Computed values

Task: estimate the r²SCAN, from the optical spectrum result for TiSc$_3$N$_4$ (No. 221).
Answer: ω$_p$,intra 4.42 eV

Task: estimate the r2SCAN result for B-type lutetium oxide.
Answer: m*$_{DOS}$,e 1.02 m₀, density of states effective mass of holes m$_{dh}$ 4.78 m₀, minimum interband spacing to the next-higher band over near-edge electron states 0.59 eV, electron effective mass in the lightest direction 0.83 m₀, electron effective mass in the heaviest direction 1.57 m₀ and abs(E$_c$↑ − E$_c$↓) 0.00 eV

Task: estimate the r²SCAN+U result for W$_4$ZnCu$_3$O$_{16}$ (No. 1).
Answer: bulk modulus B 130 GPa

Task: estimate the r2SCAN result for V$_2$NiTe$_2$O$_{10}$ (No. 2).
Answer: computed electronic band gap 1.90 eV

Task: estimate the r2SCAN result for WTi$_3$N$_6$ (No. 36).
Answer: maximum directional lattice thermal conductivity at 300 K from the Boltzmann transport equation with r2SCAN 6.48 W/(m K)

Task: estimate the r2SCAN result for Cu$_3$Zr$_4$ (No. 139).
Answer: modulus of elasticity in shear 43 GPa and E-modulus 115 GPa

Task: estimate the r2SCAN result for La$_4$O$_4$S$_3$ (No. 38).
Answer: cell volume per atom 20.1 A^3/atom

Q: What does r²SCAN+rVV10 give for Pt$_2$S$_3$ (platinum sesquisulfide) (No. 166)?
A: The total magnetic moment per atom is 0.00 μ_B/atom.

Task: estimate the r²SCAN+DMFT at 600 K with J = 0.72 eV and a fixed double counting result for D019 SnFe$_3$ (No. 194) (j: 0.72, double counting: fixed, bands: r2scan, kelvin: 600).
Answer: relative resistivity variation (assumed scattering rate 1/τ → 0.1/τ) 7 % and paramagnetic DMFT electronic thermal conductivity at 600 K 11.4 W/(m K)

Task: estimate the r2SCAN result for MoScO$_4$ (No. 2).
Answer: E$_f$ -2.82 eV per atom

Q: What does r2SCAN give for the (01$\bar{1}$8) Rh$_4$Sc$_3$Li surface (No. 166)?
A: The γ$_{surf}$ is 1.80 J/m².

Task: estimate the r²SCAN+rVV10 result for GaHgSbTe (No. 31) (temperature: 300, grain: 20).
Answer: Γ$_{4ph}$/Γ$_{total}$ of heat-carrying phonons at 300 K (r2SCAN, BTE) 29.5 % and MFP below which phonons contribute 50% of κ$_{lat}$ at 300 K (r²SCAN, BTE) 13.7 nm

Task: estimate the r²SCAN+U, with Gd³⁺ and U = 5 eV result for beta-gadolinium molybdate (No. 113) (U: 5, valence: 3).
Answer: position of the highest occupied 4f level (r2SCAN+U) -4.3 eV and energy position of the first unoccupied 4f state from r²SCAN+U 7.1 eV

Task: estimate the HSE06 result for Ag$_2$GeS$_3$ (No. 14).
Answer: computed electronic band gap 2.03 eV
Experimentally, Ag2GeS3 (Cmc21) has a band gap of 2.04 eV (powder, UV-vis diffuse reflectance).

Task: estimate the r²SCAN+rVV10 result for keatite (SiO2) (P43212).
Answer: cell volume per atom 13.1 A^3/atom
Experimentally, SiO2 (P43212) has a volume of 13.34 Å³/atom (diffraction).

Task: estimate the r²SCAN+U result for Cs<sub>4</sub>ZnP<sub>2</sub> (R-3m, #166).
Answer: modulus of elasticity in shear 6 GPa and E-modulus 17 GPa

Q: What does r2SCAN give for AuCo$_2$Y$_5$ (No. 140)?
A: The cell volume per atom is 23.9 A^3/atom.

Q: What does HSE06+D3 give for GeP$_4$S$_7$ (No. 164)?
A: The computed electronic band gap is 0.42 eV.

Q: What does r2SCAN give for Sc<sub>2</sub>HgN (Cmcm, #63)?
A: The proportion of the positive part of the thermal expansion coefficient α at 300 K cancelled by phonons with Grüneisen parameter γ < 0, from the r2SCAN functional is 0.00 % and the mean linear thermal expansion coefficient at 300 K within the full quasi-harmonic approximation (r2SCAN) is 11.4 ppm/K.

Task: estimate the r²SCAN+rVV10 result for the (10$\bar{1}$) MoTa$_{12}$O$_{33}$ surface (No. 5).
Answer: IP 5.58 eV

Task: estimate the r2SCAN result for CeSc$_3$(BO$_3$)$_4$ (cerium scandium borate) (No. 155).
Answer: MFP below which phonons contribute 50% of κ$_{lat}$ at 300 K (r²SCAN, BTE) 3.6 nm and Γ$_{4ph}$/Γ$_{total}$ of heat-carrying phonons at 300 K (r2SCAN, BTE) 22.5 %

Q: What does r2SCAN give for zinc silicate phase III?
A: The r2SCAN-BTE κ$_l$ ∥ a at 300 K is 8.82 W/(m K), the κ$_L$ along b at 300 K (r2SCAN, phonon BTE) is 12.79 W/(m K), the lattice thermal conductivity κ$_L$ in the c direction at 300 K from the phonon BTE with the r2SCAN functional is 12.70 W/(m K), the MFP below which phonons contribute 50% of κ$_{lat}$ at 300 K (r²SCAN, BTE) is 117.8 nm, the r2SCAN-BTE orientationally averaged lattice thermal conductivity at 300 K in the isotopically pure limit is 11.74 W/(m K) and the Γ$_{4ph}$/Γ$_{total}$ of heat-carrying phonons at 300 K (r2SCAN, BTE) is 8.8 %.

Task: estimate the ensemble Monte Carlo (on r²SCAN's valleys corrected by HSE06) result for SnRb$_2$As$_2$ (No. 72).
Answer: drop in electron drift velocity from its peak to its value at twice the peak field 36 %, peak electron drift velocity 0.55 10⁷ cm/s, field strength at which the electron drift velocity rises to 90% of its maximum 19 kV/cm, longitudinal electron mobility (∥ E, Monte Carlo) 300 cm2/V·s, field strength at which the electron drift velocity v$_d$ peaks 26 kV/cm and average energy per electron in an electric field of 100 kV/cm 0.261 eV

Q: What does G0W0@r²SCAN, before the exciton give for chalcopyrite magnesium silicon arsenide?
A: The computed G₀W₀ quasiparticle gap (excitonic effects neglected) is 2.12 eV.

Task: estimate the HSE06 result for MgHg3S4 (P-43m) (temperature: 300).
Answer: lattice thermal conductivity along the most conductive direction at 300 K from the Boltzmann transport equation with HSE06 1.25 W/(m K), κ$_L$,avg (300 K, isotopically pure, BTE, HSE06) 1.25 W/(m K), four-phonon scattering fraction for heat-carrying phonons at 300 K (BTE, HSE06) 35.7 %, MFP below which phonons contribute 50% of κ$_{lat}$ at 300 K (HSE06, BTE) 54.8 nm, a-axis lattice thermal conductivity at 300 K (BTE, HSE06) 1.25 W/(m K) and HSE06 phonon thermal conductivity in the b direction at 300 K from Boltzmann transport theory 1.25 W/(m K)

Q: What does HSE06 give for Cu$_5$Li$_2$Si$_4$O$_{14}$ (No. 2)?
A: The highest Γ-point phonon frequency without LO–TO splitting (HSE06) is 1026 cm-1, the integrated molar absorption coefficient of the strongest IR line at the HSE06 level is 2159 km/mol per formula unit, the ΣI_IR/V (all modes, HSE06) is 57.33 km/mol per Å³ and the HSE06 intensity of the strongest IR band as a share of the total IR intensity is 14 %.

Task: estimate the r2SCAN result for the (102) surface of In2VO5 (Pnma).
Answer: γ$_{surf}$ 0.98 J/m²

Q: What does AMSET (on r²SCAN's bands) give for NbTe$_4$Br (No. 15)?
A: The electron mobility (μ$_e$) in the PD is 23.1 cm2/V·s and the hole mobility in the photodiode is 27.2 cm2/V·s.

Task: estimate the r2SCAN result for the (021) PbAg$_3$F$_6$ surface (No. 65).
Answer: γ$_{surf}$ 0.13 J/m²

Task: estimate the r²SCAN, harmonic result for ErLiS$_2$ (No. 166) (element: Li).
Answer: r2SCAN frequency of the lowest optical mode at Γ (negative values denote imaginary frequencies) 143 cm-1, highest optical phonon frequency at the Gamma point calculated with r2SCAN without LO/TO splitting 293 cm-1, lowest wavenumber of the cell-doubling phonons calculated with r2SCAN (negative if imaginary) 37 cm-1, r2SCAN most negative phonon frequency (0 if no imaginary modes) 0 cm-1, highest frequency in the r²SCAN phonon dispersion 366 cm-1 and average phonon frequency ⟨ω⟩ calculated with r2SCAN 193 cm-1

Q: What does r²SCAN, with independent particles give for IrBa$_6$O$_2$ (No. 12) (gap: HSE06, wavelength: 365, period: 100, width: 30, height: 150)?
A: The 365 nm refractive index (RI) of the film is 1.85 and the 365 nm k value of the film is 1.55.

Task: estimate the r²SCAN+rVV10 result for CdAg$_2$GeTe$_2$Se$_2$ (No. 5).
Answer: bulk modulus B 43 GPa